First-principles data

| Crystal | Symmetry | Case | Functional | Remark | Result | experiment |
|---|---|---|---|---|---|---|
| monoclinic Cr2Si2O7 | C2/m | - | hybrid DFT (HSE06) | not the ground state | calculated largest Eg near the Fermi energy 4.092 eV; calculated HOMO-LUMO energy gap ΔEHL 4.092 eV; maximum local spin moment 2.632 μ_B | - |
| trigonal Hg3Cd3SeTe5 | P3m1 | Zn substituting for Hg (next to 1 Se and 3 Te), 16.7% Zn substitution | HSE12s | - | calculated largest Eg near the Fermi energy 0.418 eV; calculated HOMO-LUMO energy gap ΔEHL 0.418 eV | - |
| KAuHgS2 | P-1 | Mg substituting for Au, 1 in 6 | hybrid DFT (HSE06) | - | calculated largest Eg near the Fermi energy 2.193 eV; calculated HOMO-LUMO energy gap ΔEHL 0.000 eV | - |
| cubic SrTiO3 | Pm-3m | Ba substituting for Sr, 1 in 8 | GW (G0W0@PBE) | - | calculated largest Eg near the Fermi energy 2.835 eV; calculated HOMO-LUMO energy gap ΔEHL 2.835 eV | undoped SrTiO3 (perovskite, Pm-3m): band gap 3.25 eV (indirect) |
| rhombohedral Au3K3As2 | R-3m | Cd substituting for Au, substitution level 1/12 | WC | - | calculated largest Eg near the Fermi energy 1.025 eV; calculated HOMO-LUMO energy gap ΔEHL 0.000 eV | - |
| rhombohedral GeAs2Te4 | R-3m | - | MN15 | - | calculated largest Eg near the Fermi energy 1.530 eV; calculated HOMO-LUMO energy gap ΔEHL 1.530 eV | - |
| orthorhombic strontium orthostannate (Sr2SnO4) | Cmce | Cd substituting for Sr, substitution level 1/8 | hybrid DFT (HSE06) | - | calculated largest Eg near the Fermi energy 4.028 eV; calculated HOMO-LUMO energy gap ΔEHL 4.028 eV | undoped Sr2SnO4 (Cmce): optical gap 4.6 eV (roughly, at an unstated temperature, by optical absorption) |
| tetragonal SnGeSi4N8 | I-4 | neutral Sn vacancy defect, supercell of 56 atoms | DFT-PBEsol | doubtful | calculated largest Eg near the Fermi energy 1.916 eV | - |
| InAlAsSb | P3m1 | - | hybrid DFT (HSE06) | - | calculated largest Eg near the Fermi energy 0.326 eV; calculated HOMO-LUMO energy gap ΔEHL 0.326 eV | - |
| rhombohedral Cd6S4SeTe | R3 | Hg substituting for Cd (next to 3 S and 1 Se), substitution level 1/12 | hybrid DFT (HSE06) | - | calculated largest Eg near the Fermi energy 1.494 eV; calculated HOMO-LUMO energy gap ΔEHL 1.494 eV | - |
| rhombohedral ordered ZnS0.375Se0.625 | R3m | neutral Se vacancy defect (site 4 of 5), supercell of 48 atoms | DD-r2SCANH+SOC | - | calculated largest Eg near the Fermi energy 2.556 eV; calculated HOMO-LUMO energy gap ΔEHL 2.556 eV | - |
| cubic TlHgKTe | F-43m | Bi substituting for Te, substitution level 1/8 | r2SCANh | doubtful: the k-mesh, or the interpolation on it, may be too coarse | calculated largest Eg near the Fermi energy 0.811 eV | - |
| monoclinic ZnCd5SeTe5 | Cm | neutral Se interstitial, supercell of 36 atoms | PBE0 | - | calculated largest Eg near the Fermi energy 2.349 eV; calculated HOMO-LUMO energy gap ΔEHL 2.349 eV | - |
| Bi2O2Se | I4/mmm | - | hybrid DFT (HSE06) | - | calculated largest Eg near the Fermi energy 1.132 eV; calculated HOMO-LUMO energy gap ΔEHL 1.132 eV | - |
| orthorhombic SnBa3S4 | Pmm2 | neutral S vacancy defect (next to 5 Ba and 1 Sn), supercell of 32 atoms | hybrid DFT (HSE06) | - | calculated largest Eg near the Fermi energy 1.053 eV; calculated HOMO-LUMO energy gap ΔEHL 0.188 eV | - |
| MoBiF6 | R-3 | Pb substituting for Bi, 1 in 4 | DD-RSH-CAM | - | calculated largest Eg near the Fermi energy 3.526 eV; calculated HOMO-LUMO energy gap ΔEHL 0.000 eV; cell spin magnetic moment 11 μ_B; maximum local spin moment 2.681 μ_B | - |